Computed values

Calculations on ordered Mg2Si0.25Sn0.75(111) surface (space group No. 221) (3.8 Å film) with DFT (PBEsol) yield a valence band maximum below the vacuum level of 3.6 eV.
With N12, we obtain for neutral Va_In (next to 3 Ag, 3 Au, 3 In and 2 Ni) in NiAuAgIn2 (space group No. 156) (30-atom cell, from the pure elements) (remark: doubtful: it includes the strain energy of another functional's geometry) a formation energy E_f of 1.2 eV.
Calculations on FeNi5(010) surface (space group No. 65) (20.8 Å film) with HSE06 hybrid DFT yield a calculated band gap Eg of 0.0 eV.
With DFT (PBEsol), we obtain for RbK2OsO4(100) surface (space group No. 119) (6.3 Å film) a net magnetic moment μ of 0.1 Bohr magnetons per atom.
With PET-OMAD-S (machine-learned potential), we obtain for CaSc4Ga5 (space group No. 123) a Voigt–Reuss–Hill shear modulus of 31.80 GPa, a Hill-averaged Young's modulus of 82.76 GPa, a second-order elastic constant C11 of 81.25 GPa, a second-order elastic constant C12 of 64.28 GPa, a second-order elastic constant C13 of 61.33 GPa and a second-order elastic constant C33 of 87.79 GPa.
With r2SCAN+D4, we obtain for Na5InO4(010) surface (space group No. 59) (3.8 Å film) an electron affinity χ of 2.4 eV.
With r2SCAN meta-GGA, we obtain for ordered Sr0.5Ca0.5N2 (space group No. 5) an E_f of -0.6 eV/atom.
Calculations on BaRh4Sn6 (space group I-42m) with optB88-vdW (remark: doubtful: it includes the strain energy of another functional's geometry) yield an E_f of -0.4 eV/atom.
Calculations on neutral S_Se (site 3 of 4) in a sheet of Sn3GeS4Se4 (36-atom cell) with HSE06 hybrid DFT yield a valence band maximum below the vacuum level of 6.6 eV.
With HSE12s, we obtain for ordered Mg0.5Cd0.5Te(110) surface (space group No. 26) (4.0 Å film) an electron affinity χ of 3.0 eV.
With vdW-DF2, we obtain for a (110)-oriented film of Ba2SrZn (about 8 Å thick, with Ca for the outermost Ba) an average DOS within approximately ±0.2 eV of the Fermi level of 1.336 states/eV per atom.
With DFT-LDA, we obtain for Ni2InGa2(10-10) surface (space group No. 164) (11.0 Å film) (remark: doubtful: it includes the strain energy of another functional's geometry) a surface energy per unit area of 1.7 J/m2.
In the lab, Si3N4 (P63/m) shows a volume of 10.40 Å³/atom (295 K, diffraction). Calculations on β-Si3N4 (space group P63/m) with PBEsol+D3(BJ) yield an average volume per atom of 10 Å3/atom.
Calculations on neutral Va_Te (site 3 of 3) in Pb2Cd6Se5Te3 (space group No. 1) (32-atom cell, from the pure elements) with HSE06 hybrid DFT yield a formation energy E_f of 2.5 eV.
With PET-MAD-S 1.6 (machine-learned potential), we obtain for Pb2CdSTe2 (space group P-3m1) a Voigt–Reuss–Hill shear modulus of 18.94 GPa, a Hill-averaged Young's modulus of 50.20 GPa, a second-order elastic constant C11 of 71.78 GPa, a second-order elastic constant C12 of 37.93 GPa, a second-order elastic constant C13 of 36.16 GPa and a second-order elastic constant C33 of 67.38 GPa.
With TM, we obtain for Ru2RhNi2Al5(110) surface (space group No. 99) (8.4 Å film) a work function φ of 4.8 eV.
Calculations on neutral Si_Pt (12-fold site) in SrPt3Si2 (space group No. 194) (36-atom cell) with r2SCAN meta-GGA yield a mean outward NN displacement Δr around the defect of -0.008 angstrom and a maximum displacement of a host atom from its unrelaxed position of 0.120 angstrom.
With DFT (PBEsol), we obtain for the (10-11) surface of Cu2SnP2 (space group P-3m1) (5.9 Å film) an average DOS within approximately ±0.2 eV of the Fermi level of 0.547 states/eV per atom.
Calculations on neutral Va_Li (site 2 of 2) in Li5CrCl8 (space group No. 65) (28-atom cell) with r2SCAN meta-GGA yield a mean outward NN displacement Δr around the defect of 0.037 angstrom and a maximum displacement of a host atom from its unrelaxed position of 0.181 angstrom.
With HSE06 hybrid DFT, we obtain for Sr2Pt2Al3 (space group No. 12) (remark: doubtful: it includes the strain energy of another functional's geometry) an E_f of -0.9 eV/atom.
Calculations on a neutral S interstitial in Rb2Zn2OS2 (space group C2/m) (28-atom cell) with HISS yield a calculated widest band gap in the vicinity of the Fermi level of 3.090 eV and a calculated electronic gap between occupied and empty levels of 3.090 eV.
Calculations on Pd3Au3Cu2 (space group No. 71) with DFT (PBEsol) (remark: without LO-TO splitting) yield a top zone-centre optical mode of 224 cm⁻¹.
Calculations on Ni2AgSn4 (space group C2/m) with r2SCAN meta-GGA yield an average volume per atom of 20 Å3/atom.
Calculations on WMoIrAg(010) surface (space group No. 25) (20.2 Å film) with r2SCAN meta-GGA yield an average DOS within approximately ±0.2 eV of the Fermi level of 0.735 states/eV per atom.
Calculations on Se substituting for P (site 2 of 2) in Ga3NP2 (space group R3) (1 in 8) with HSE06 hybrid DFT yield a calculated electronic gap between occupied and empty levels of 0.000 eV.
Calculations on Na_In in A15 Nb3In (1 in 8) with r2SCAN meta-GGA yield an average DOS within approximately ±0.4 eV of the Fermi level of 1.226 states/eV per atom.
With LAK, we obtain for neutral Va_P (site 1 of 3) in In6P5As (space group No. 25) (24-atom cell, from the pure elements) (remark: doubtful: it includes the strain energy of another functional's geometry) a formation energy E_f of 2.8 eV.
With PBEsol+D3(BJ), we obtain for Bi_P in chalcopyrite cadmium tin diphosphide (space group No. 122) (1 in 16) a calculated electronic gap between occupied and empty levels of 0.148 eV.
With HSE06 hybrid DFT, we obtain for neutral Va_Se (site 3 of 5) in Cd4Hg2Se5Te (space group No. 8) (36-atom cell, from the pure elements) (remark: doubtful: it includes the strain energy of another functional's geometry) a formation energy E_f of 2.2 eV.
With r2SCAN+D3(BJ), we obtain for neutral Va_Zn (site 5 of 5) in CdZn5SSe5 (space group No. 156) (36-atom cell) (remark: doubtful: the moment doesn't fit the electron count, so bands are partly filled on this k-mesh) a calculated widest band gap in the vicinity of the Fermi level of 1.658 eV and a calculated electronic gap between occupied and empty levels of 0.000 eV.
With DFT (PBEsol), we obtain for NiCu5Al6(010) surface (space group No. 65) (6.2 Å film) a work function φ of 4.7 eV.
With HSE06 hybrid DFT, we obtain for a (10-10)-oriented film of CoNiGe (about 11 Å thick (on the ordered crystal's own axes)) an average DOS within approximately ±0.2 eV of the Fermi level of 0.223 states/eV per atom, a spin polarisation in the vicinity of the Fermi level of -7.53 % and a max. atomic spin moment ms of 1.817 Bohr magnetons.